Simulation summary

YSc<sub>6</sub>AlN<sub>8</sub> (Cmmm, No. 65) by PET-MAD-S 1.6 (machine-learned potential) → V/N 11.3 Å3/atom
Sr<sub>3</sub>Ca<sub>5</sub>N<sub>4</sub>Se (Cm, No. 8) by HSE06 hybrid DFT → calculated band gap E<sub>g</sub> 0.73 eV
Mg3N2 (P63/mmc), +2% biaxial strain in the (0001) plane by r2SCAN meta-GGA → V/N 12.9 Å3/atom
Cu3Au-type ZnPt<sub>3</sub> by r2SCAN+rVV10 → V/N 14.6 Å3/atom [measured: volume 14.75 Å³/atom (diffraction)]